| compound | space group | method | calculated VBM–CBM gap [eV] | measured |
|---|---|---|---|---|
| Bi2Mg2Ba | P-3m1 | hybrid DFT (HSE06) | 1.06 | - |
| MgZnSb2 | Pca21 | DFT (r2SCAN) | 0.45 | - |
| OF9P | P6_3 | hybrid DFT (HSE06) | 2.55 | - |
| ZnSrOSe | P6_3mc | rev-vdW-DF2 | 1.94 | - |
| ordered CuAlTe1.5Se0.5 | Fmm2 | DD-r²SCANH with spin-orbit coupling | 1.58 | - |
| CoFe7 | Im-3m | DFT (r2SCAN) | 0.00 | - |
| GaRbO2 | Pbca | r²SCAN+rVV10 | 3.80 | - |
| Ni3Sn | P63/mmc | DFT (r2SCAN) | 0.00 | band gap 0 eV (a metal, no gap) |
| GaCdAsSe | R3m | r²SCAN+rVV10 | 0.65 | - |
| CuRhRuO4 | Imma | DFT (r2SCAN) | 0.00 | - |
| TiLi2O2 | P6_3/mmc | TASK | 1.33 | - |
| Sr2Na5N | R-3m | DFT (r2SCAN) | 0.00 | - |
| Cu2Lu2O5 | Pna2_1 | hybrid DFT (HSE06) | 3.63 | - |
| skutterudite Ir2Sn3S3 | - | hybrid DFT (HSE06) | 1.30 | - |
| SiP4SeCl2 | P2_1/c | hybrid DFT (HSE06) | 1.50 | - |
| K3TaNb2B6O18 | P-1 | DD-r²SCANH with spin-orbit coupling | 6.06 | - |